DFT results

Crystal	Symmetry	Case	Theory	Remark	Resistivity at 300 K [μΩ cm]	observed
L12 Al3Mg	-	-	r²SCAN	-	3.9	-
AuNi2W	P4/mmm, no. 123	constrained to the WNi2Cu lattice	GGA-PBEsol	-	7.4	-
Ti6GaC	R-3	-	GGA-PBEsol	doubtful	127.0	-
In3Y	I4/mmm, no. 139	-	GGA-PBEsol	-	19.7	In3Y (Pm-3m): resistivity = 8 μΩ cm (single crystal, 295 K, four-wire resistance)
RhNbBaAs2	I-4m2, no. 119	-	GGA-PBEsol	doubtful	126.2	-
TiHfB2	Amm2	-	GGA-PBEsol	-	19.2	-
ZnV2N	P63/mmc, no. 194	constrained to the Ti2ZnN lattice	GGA-PBEsol	-	36.5	-
AgRhRu4	P-6m2, no. 187	-	GGA-PBEsol	-	12.7	-
YLaSiSe	R3m, no. 160	-	GGA-PBEsol	doubtful	52.3	-
GaY2Si2	Immm, no. 71	-	r²SCAN	-	27.1	-
AgPdLaMg	R3m, no. 160	-	GGA-PBEsol	-	19.8	-
MoWHfTa	P4mm, no. 99	constrained to the TaNbWMo lattice	GGA-PBEsol	-	11.0	-
B3N2As	P3m1, no. 156	at 2 gigapascals	r²SCAN	-	25.1	-
GaMo2TiC2	P63/mmc, no. 194	-	GGA-PBEsol	-	43.4	-
Sc2GeO	P63/mmc, no. 194	-	GGA-PBEsol	-	35.0	-
Al3Mo4	P6/mmm, no. 191	constrained to the Nb4Al3 lattice	GGA-PBEsol	doubtful	148.8	-